With PET-OMat-S (machine-learned potential), we obtain for C2HfSi (R3m) an elastic constant C44 of 21.57 GPa, a Poisson's ratio (Hill average) of 0.347, a longitudinal speed of sound in a polycrystal of 5.683 km/s, a transverse speed of sound in a polycrystal of 2.748 km/s and an elastic Debye temperature of 387.5 K.

With PET-OMat-S (machine-learned potential), we obtain for yttrium manganese vanadium germanide (YMn3V3Ge6) (P6mm) an elastic constant C44 of 93.10 GPa, a Poisson's ratio (Hill average) of 0.210, a longitudinal speed of sound in a polycrystal of 6.099 km/s, a transverse speed of sound in a polycrystal of 3.696 km/s and an elastic Debye temperature of 492.7 K.

Calculations on NiO (nickel oxide) (R-3m) with PBE+U yield an elastic constant C44 of 114.3 GPa, a largest spin moment on one atom of 1.693 μB, a Poisson's ratio (Hill average) of 0.273, a longitudinal speed of sound in a polycrystal of 7.204 km/s, a transverse speed of sound in a polycrystal of 4.027 km/s and an elastic Debye temperature of 629.3 K. Measurements on it find an ordered moment of 1.8 μB (NaCl type, rhombohedrally distorted, for Ni), a Poisson's ratio of 0.278 (trigonal, single crystal, 296 K, Hill average from single-crystal constants, ultrasonic pulse), a longitudinal speed of sound of 6.58 km/s (trigonal, single crystal, 296 K, Hill average from single-crystal constants, ultrasonic pulse), a transverse speed of sound of 3.651 km/s (trigonal, single crystal, 296 K, Hill average from single-crystal constants, ultrasonic pulse) and a Debye temperature of 571.8 K (trigonal, single crystal, 300 K, from elastic constants, ultrasonic pulse).

Calculations on rock salt silicon carbide with PBE yield an elastic constant C44 of 314.5 GPa.

Calculations on Ge11Si (P3m1) with PET-OMAD-S (machine-learned potential) yield an elastic constant C44 of 37.78 GPa, a Poisson's ratio (Hill average) of 0.236, a Vickers hardness (empirical estimate) of 6.526 GPa, a longitudinal speed of sound in a polycrystal of 4.960 km/s, a transverse speed of sound in a polycrystal of 2.914 km/s and an elastic Debye temperature of 340.7 K.

With PBE, we obtain for AsHgNSi (P3m1) an elastic constant C44 of 21.91 GPa, a Poisson's ratio (Hill average) of 0.302, a longitudinal speed of sound in a polycrystal of 4.205 km/s, a transverse speed of sound in a polycrystal of 2.240 km/s and an elastic Debye temperature of 277.5 K.

With PET-OMat-S (machine-learned potential), we obtain for Zr2FeNi3 (R-3m) an elastic constant C44 of 54.57 GPa, a Poisson's ratio (Hill average) of 0.300, a longitudinal speed of sound in a polycrystal of 5.020 km/s, a transverse speed of sound in a polycrystal of 2.683 km/s and an elastic Debye temperature of 369.4 K.

With PBEsol, we obtain for Cd2STe (P3m1) (remark: doubtful) an elastic constant C44 of 11.51 GPa, a Poisson's ratio (Hill average) of 0.376, a longitudinal speed of sound in a polycrystal of 3.476 km/s, a transverse speed of sound in a polycrystal of 1.548 km/s and an elastic Debye temperature of 168.7 K.

With PET-OMat-S (machine-learned potential), we obtain for Sn2NP (R-3m) an elastic constant C44 of 47.17 GPa, a Poisson's ratio (Hill average) of 0.306, a longitudinal speed of sound in a polycrystal of 4.745 km/s, a transverse speed of sound in a polycrystal of 2.511 km/s and an elastic Debye temperature of 319.2 K.

With PET-OMat-S (machine-learned potential), we obtain for tungsten rhenium oxide (WReO6) (P4/mmm) an elastic constant C44 of 83.89 GPa.

Calculations on barium titanium ruthenium oxide (Ba2TiRuO6) (Fm-3m) with PBEsol yield an elastic constant C44 of 105.2 GPa, a largest spin moment on one atom of 1.020 μB, a Poisson's ratio (Hill average) of 0.260, a longitudinal speed of sound in a polycrystal of 6.872 km/s, a transverse speed of sound in a polycrystal of 3.911 km/s and an elastic Debye temperature of 557.7 K.

With MACE-MPA-0 (machine-learned potential), we obtain for copper zinc oxide (CuZnO2) (P3m1) an elastic constant C44 of 20.51 GPa, a Poisson's ratio (Hill average) of 0.413, a longitudinal speed of sound in a polycrystal of 5.325 km/s, a transverse speed of sound in a polycrystal of 2.045 km/s and an elastic Debye temperature of 301.0 K.

Calculations on C8Si7Sn (P3m1) with MACE-MPA-0 (machine-learned potential) yield an elastic constant C44 of 110.9 GPa.

With PET-OMAD-S (machine-learned potential), we obtain for S4SiSn (I-4) an elastic constant C44 of 19.79 GPa.

Calculations on fcc ruthenium with PBEsol yield an elastic constant C44 of 276.1 GPa, a Poisson's ratio (Hill average) of 0.248, a longitudinal speed of sound in a polycrystal of 7.032 km/s, a transverse speed of sound in a polycrystal of 4.073 km/s and an elastic Debye temperature of 567.2 K. Experiment gives Ru (A3, P63/mmc) a Debye temperature of 580 K. Experiment gives Ru (hcp, P63/mmc) a Poisson's ratio of 0.25 (298 K, annealed), a longitudinal speed of sound of 6530 m/s, or 6.53 km/s (293 K) and a transverse speed of sound of 3740 m/s.

Calculations on AgAuSn (I4/mmm) with MACE-MPA-0 (machine-learned potential) yield an elastic constant C44 of 18.45 GPa, a Poisson's ratio (Hill average) of 0.392, a longitudinal speed of sound in a polycrystal of 2.795 km/s, a transverse speed of sound in a polycrystal of 1.179 km/s and an elastic Debye temperature of 143.4 K.

With PBEsol, we obtain for simple cubic bismuth an elastic constant C44 of 4.64 GPa and a Poisson's ratio (Hill average) of 0.351. In experiments on Bi (α-As type, R-3m), the Poisson's ratio is 0.33.

With PBE, we obtain for AsBr2CsSn2 (P-6m2) an elastic constant C44 of 14.81 GPa, a Poisson's ratio (Hill average) of 0.315, a longitudinal speed of sound in a polycrystal of 2.902 km/s, a transverse speed of sound in a polycrystal of 1.508 km/s and an elastic Debye temperature of 154.2 K.

With AM05, we obtain for face-centered cubic platinum an elastic constant C44 of 82.21 GPa, a Poisson's ratio (Hill average) of 0.390, a longitudinal speed of sound in a polycrystal of 4.210 km/s, a transverse speed of sound in a polycrystal of 1.787 km/s and an elastic Debye temperature of 244.5 K. Measurements on it find a C44 of 76 GPa (fcc), a Poisson's ratio of 0.39 (298 K), a longitudinal speed of sound of 3.96 km/s (298 K), a transverse speed of sound of 1730 m/s, or 1.73 km/s (293 K) and a Debye temperature of 240 K (calorimetric, low-temperature limit).

Calculations on Al2NP (P3m1) with optB88-vdW yield an elastic constant C44 of 55.55 GPa, a Poisson's ratio (Hill average) of 0.257, a Vickers hardness (empirical estimate) of 9.646 GPa, a longitudinal speed of sound in a polycrystal of 8.524 km/s, a transverse speed of sound in a polycrystal of 4.872 km/s and an elastic Debye temperature of 649.8 K.

Calculations on InGa4AsSb4 (R3m) with PET-MAD-S 1.6 (machine-learned potential) yield an elastic constant C44 of 24.84 GPa.

With PW91, we obtain for wurtzite indium nitride (P63mc) (remark: doubtful) an elastic constant C44 of 47.37 GPa, a Poisson's ratio (Hill average) of 0.312, a Vickers hardness (empirical estimate) of 8.114 GPa, a longitudinal speed of sound in a polycrystal of 5.416 km/s, a transverse speed of sound in a polycrystal of 2.829 km/s and an elastic Debye temperature of 374.5 K. Experimentally, it has a Vickers hardness of 11.2 GPa and a Debye temperature of 660 K (calorimetric, fit over narrow temperature range, heat capacity Debye fit). Experimentally, InN (P63mc) has a C44 of 55 GPa (film, grazing-incidence inelastic x-ray scattering).

With PET-OMAD-S+D3(BJ) (machine-learned potential), we obtain for scandium aluminum nitride (Sc5Al2N7) (R-3m) an elastic constant C44 of 153.1 GPa.

Calculations on NbTa intermetallic (Pm-3m) with PBE yield an elastic constant C44 of 44.91 GPa, a Poisson's ratio (Hill average) of 0.379, a longitudinal speed of sound in a polycrystal of 4.519 km/s, a transverse speed of sound in a polycrystal of 1.994 km/s and an elastic Debye temperature of 254.5 K. As measured, Nb0.5Ta0.5 (alloy, Im-3m) has a Debye temperature of 261 K.

With rigid-ion Morse (force field), we obtain for manganese zinc tin oxide (MnZnSn2O6) (R3) an elastic constant C44 of 44.17 GPa, a Poisson's ratio (Hill average) of 0.307, a longitudinal speed of sound in a polycrystal of 5.851 km/s, a transverse speed of sound in a polycrystal of 3.087 km/s and an elastic Debye temperature of 452.9 K.

With MACE-MPA-0 (machine-learned potential), we obtain for magnesium cadmium oxide (MgCdO2) (P3m1) (constrained to the MgZnO2 lattice) an elastic constant C44 of 12.05 GPa, a Poisson's ratio (Hill average) of 0.469, a longitudinal speed of sound in a polycrystal of 6.208 km/s, a transverse speed of sound in a polycrystal of 1.512 km/s and an elastic Debye temperature of 223.0 K.

With PET-OMat-S (machine-learned potential), we obtain for NiRu intermetallic (P4/mmm) an elastic constant C44 of 170.0 GPa, a Poisson's ratio (Hill average) of 0.307, a longitudinal speed of sound in a polycrystal of 6.010 km/s, a transverse speed of sound in a polycrystal of 3.169 km/s and an elastic Debye temperature of 456.5 K.

With PBEsol, we obtain for Ge3Sn (P-6m2) an elastic constant C44 of 31.17 GPa.

With PET-OMat-S (machine-learned potential), we obtain for Ni7Si4 (P-6m2) an elastic constant C44 of 45.65 GPa, a Poisson's ratio (Hill average) of 0.359, a longitudinal speed of sound in a polycrystal of 6.267 km/s, a transverse speed of sound in a polycrystal of 2.939 km/s and an elastic Debye temperature of 436.5 K.

With PBE, we obtain for Hg2SSe (P63mc) an elastic constant C44 of 11.77 GPa, a Poisson's ratio (Hill average) of 0.361, a longitudinal speed of sound in a polycrystal of 2.968 km/s, a transverse speed of sound in a polycrystal of 1.384 km/s and an elastic Debye temperature of 150.9 K.

Calculations on strontium iron bismuth oxide (Sr2FeBiO6) (P4/mmm) with SevenNet-l3i5 (machine-learned potential) yield an elastic constant C44 of 58.76 GPa, a Poisson's ratio (Hill average) of 0.260, a longitudinal speed of sound in a polycrystal of 5.852 km/s, a transverse speed of sound in a polycrystal of 3.334 km/s and an elastic Debye temperature of 457.2 K.

With PBE+D3(BJ), we obtain for BiPSTe2 (R3m) an elastic constant C44 of 32.06 GPa, a Poisson's ratio (Hill average) of 0.253, a longitudinal speed of sound in a polycrystal of 3.354 km/s, a transverse speed of sound in a polycrystal of 1.928 km/s and an elastic Debye temperature of 215.1 K.